First-principles data

BaRuPtO6 (P312); HSE; maximum site-projected spin moment 1.502 μB
CoMnO3 (R-3), neutral Li_i defect, 40-atom simulation cell; r²SCAN; maximum host-atom displacement 0.165 Å
Al2Ga3P2Sb3(010) surface (Cm), thickness t = 8.3 Å; PBEsol+D3(BJ); IP 4.8 eV
As2Se3, sheet; HSE; theoretical maximum gap around the Fermi energy 1.245 eV; theoretical energy gap between occupied and unoccupied states 1.245 eV
BiSb3 (R-3m); SCAN; formation energy from the elements 0.0 eV/atom
CrNb2Ru3 (R-3m); PET-OMat-S (machine-learned potential); average volume per atom 15 Å^3/atom
BaBiSe3 (P-1), neutral Ba_i defect, 30-atom simulation cell; r²SCAN; maximum host-atom displacement 1.447 Å
Fe5Ni2PdPt2(110) surface (Pmmm), thickness t = 4.3 Å; GGA-PBEsol; average nearest-neighbor distance 2.450 Å; extent of the slab's atomic coordinates along the surface normal 2.300 Å; shortest interatomic distance d_min 2.378 Å
GaIn4Ti5(101) surface (P4/mmm), thickness t = 11.6 Å; r²SCAN; workfunction 3.7 eV
MgSc2YZn4 (R-3m); HSE; theoretical band gap 0.0 eV
Al2Co3Mo3 (R32), Si_Al defect, 1-in-8 replacement; r²SCAN; electronic density of states near the Fermi level (within about 0.4 eV) 0.861 states/eV per atom
C6HfSi2Ti3 (P3m1); HSE; theoretical maximum gap around the Fermi energy 1.480 eV; theoretical energy gap between occupied and unoccupied states 1.480 eV
Pt3Si3Ti2Zr(11-20) surface (P3m1), thickness t = 4.2 Å; GGA-PBEsol; surface energy per unit area 2.1 J m⁻²
ScTe4 (P4/mcc), (100) surface, 12.6 Å film; HISS+SOC (remark: doubtful: it includes the strain energy of another functional's geometry); surface energy per unit area 0.1 J m⁻²
BiBr5Sr4 (C2/m), neutral V_Br defect (site 3 of 3), 30-site supercell, all Δμ = 0 relative to the elemental phases; HSE (remark: doubtful: it includes the strain energy of another functional's geometry); formation energy 4.2 eV
Co2Ge2Pd(100) surface (P4/mbm), thickness t = 6.8 Å; CHGNet 0.3.0 (machine-learned potential); surface energy per unit area 1.0 J m⁻²
Mg2Zr2Zn (I4/mmm); r²SCAN; average volume per atom 21 Å^3/atom
Al3La2Pt4Si (C222), Cu_Pt defect (site 3 of 3), 1-in-12 replacement; r²SCAN; cell length a 5.973 Å; unit-cell edge length b 6.206 Å; c-axis lattice parameter 10.28 Å; mean distance between the dopant and its 5 nearest neighbours 2.473 Å; atomic volume change ΔΩ/Ω0 -0.623 %
MgO2Zn(100) surface (Pmma), thickness t = 19.1 Å; HSE12; theoretical Eg^dir 4.627 eV; vs experimental value: MgO2Zn (alloy, P63mc): band gap = 4.5 eV (film)
Ga2La5Ru3 (I213), Sn_Ga defect, 1-in-8 replacement; r2SCAN+D3(BJ)-ATM; theoretical energy gap between occupied and unoccupied states 0.000 eV
Ce2Cu2In (P4/mbm); r2SCAN+D3(BJ)-ATM+SOC (remark: doubtful: the average over energy may be far from the value at the Fermi level itself, and can even change the other way); electronic density of states near the Fermi level (within about 0.4 eV) 3.228 states/eV per atom
OTa(110) surface (Pm-3m), thickness t = 6.9 Å; HISS; electronic density of states near the Fermi level (within about 0.2 eV) 0.291 states/eV per atom
C3Ge10Si3 (P3m1), neutral V_Ge defect (site 3 of 10), 48-site supercell, all Δμ = 0 relative to the elemental phases; HSE (remark: doubtful: it includes the strain energy of another functional's geometry); formation energy 0.7 eV
Co3Ge2(10-11) surface (R-3m), thickness t = 16.6 Å; GGA-PBEsol; workfunction 4.6 eV
AgF2, (010)-oriented film, with a thickness of about 11 Å; optB88-vdW; workfunction 7.6 eV
BaYCo4P4 (P4/mmm), neutral Y vacancy, 40-atom cell, from the pure elements; MACE-MPA-0 (machine-learned potential); formation energy 3.2 eV
MoNb2Ni(110) surface (P4/mmm), thickness t = 4.5 Å; vdW-DF-C09; workfunction 4.0 eV
AlCoHfRu (F-43m), Ga_Al defect, 1-in-8 replacement; GGA-PBEsol; energy of substitution 0.4 eV
LaScGa2 (Fm-3m), neutral Sc-on-La antisite, 32-atom cell; r²SCAN; electronic density of states near the Fermi level (within about 0.4 eV) 0.565 states/eV per atom
Mo2Se3Te (P-1); r2SCAN+SOC (remark: doubtful: it includes the strain energy of another functional's geometry); formation energy from the elements -0.6 eV/atom
Rb2SnTe5 (Cm); r²SCAN; cell length a 15.73 Å; unit-cell edge length b 12.63 Å; c-axis lattice parameter 12.40 Å
Sb3SnTe4Y8 (R-3m), neutral V_Sb defect, 32-atom simulation cell; GGA-PBEsol; electronic density of states near the Fermi level (within about 0.4 eV) 0.402 states/eV per atom